First-principles data

According to r²SCAN+rVV10 with HSE06 band edges, YTaO4(001) (P2/c) on GaN(11-20) (P63mc) has a valence band step from the substrate to the film of -1.46 eV and a conduction band step from the substrate to the film of 0.971 eV.
At the r²SCAN with hybrid band edges level, amorphous Al0.6P0.4O1.9 on GaN (remark: a learned potential made the glass; this method failed a lab check: barrier for electrons) shows a ΔE_c (insulator minus the semiconductor) of 3.83 eV.
At the r²SCAN+rVV10 level, a ScTaO4(110) (P2/c)/Y2Ti2O7(110) (Fd-3m) stack shows an ideal work of separation (W_sep) of 1.28 J m⁻², a d_min (film–substrate) of 1.91 Å and an interface dipole potential of 1.30 eV.
At the r²SCAN+rVV10 level, a ZnSe(110) (F-43m)/Mg2Ge(111) (Fm-3m) stack shows an ideal work of separation (W_sep) of 0.620 J m⁻², a d_min (film–substrate) of 2.52 Å and an interface dipole potential of 1.61 eV.
According to r²SCAN, Ni5ZnSi2 in Cmmm has a calculated density of 7.97 g/cm^3, an E_hull (compound itself excluded from the hull) of 73 meV atom⁻¹, an energy of cohesion of 4.65 eV per atom and a D(E_F) of 0.55 per eV per atom.
According to r²SCAN+rVV10 with HSE06 band edges, R-3m KLaO2(0001) on R-3m RbLaO2(0001) has a valence band step from the substrate to the film of -0.131 eV and a conduction band step from the substrate to the film of 0.253 eV.
At the r²SCAN level, the (2 1 1) surface plane of Y2InGe2 in P4/mbm shows a WF of 3.87 eV.
According to r²SCAN+rVV10 with HSE06 band edges, KCl(110) (Fm-3m) on SiGe(110) (F-43m) has a valence band step from the substrate to the film of -3.54 eV and a conduction band step from the substrate to the film of 2.05 eV.
At the DD-r²SCANH with spin-orbit coupling level, Ruddlesden-Popper barium orthostannate shows an E_g^dir − E_g (DD-r2SCANH) of 0.32 eV.
At the HSE06 level, C in Fd-3m shows a calculated VBM–CBM gap of 5.30 eV. In the lab, it shows a band gap of 5.5 eV (diamond).
According to r²SCAN+rVV10 with HSE06 band edges, CaSnO3(010) (Pnma) on Ca2GeO4(010) (Pnma) has a valence band step from the substrate to the film of -0.0673 eV and a conduction band step from the substrate to the film of -1.31 eV.
At the r²SCAN level, Fe8Co5B2 in I41/amd shows a B_0 of 203 GPa.